AgNi intermetallic in P4/mmm, +1.2% uniaxial strain along [001] by EAM (force field) -> energy difference ΔE with respect to the unstrained lattice 0.333 meV per atom, axial stress under uniaxial loading (tensile positive) 0.637 GPa
LiCaMg2 intermetallic in P4/mmm, +1.2% biaxial strain in the (001) plane by MACE-MPA-0 (machine-learned potential) (remark: without LO-TO splitting) -> highest optical phonon frequency at Γ 291 cm^-1
As2BiCa3P in P-6m2 by MACE-MPA-0 (machine-learned potential) -> lowest zone-center optical phonon frequency (negative if imaginary) 53.87 cm^-1
Cu3In2GaSe6 (copper indium gallium selenide) in P-4m2, +0.5% biaxial strain in the (001) plane by PBEsol -> energy difference ΔE with respect to the unstrained lattice 0.226 meV per atom, average in-plane normal stress (+ tensile, − compressive) 0.347 GPa
Ba2ZnBi2 intermetallic in Ibam by PBE -> average volume per atom 38.6 Å³ per atom; vs experiment: volume = 36.96 Å³/atom (200 K, diffraction)
Al3As2P in Cc by GFN1-xTB (tight binding) -> Voigt–Reuss–Hill shear modulus 31.84 GPa, E_Hill 82.69 GPa, highest phonon frequency at q = 0 for the cell used in the calculation 406.6 cm^-1, relative energy E_rel (reference: Imm2 ordering) -0.322 meV per atom, Poisson's ratio νH in the Hill approximation 0.298, Vickers hardness predicted by an empirical model 4.808 GPa
PbO (lead oxide), free-standing 2D crystal, -1.2% uniaxial strain in its plane, at right angles to a shortest lattice vector by r2SCAN -> directionally averaged hole effective mass (harmonic mean) 1.530 m_e, energy difference ΔE with respect to the unstrained lattice 0.451 meV per atom, uniaxial stress (tension positive) -0.235 N/m
1T-PtSe2 in P-3m1 by PBE+D3(BJ) -> a 3.772 angstrom, unit cell dimension c 4.820 angstrom, ρ_calc 9.871 g/cm^3, nearest-neighbor distance averaged over all atoms 2.526 angstrom, shortest bond length from Pt to its first coordination sphere 2.526 angstrom, maximum first-shell bond length around platinum 2.526 angstrom; vs experiment: a = 3.732, c = 5.072 Å (CdI2 type), density = 9.53 g/cm³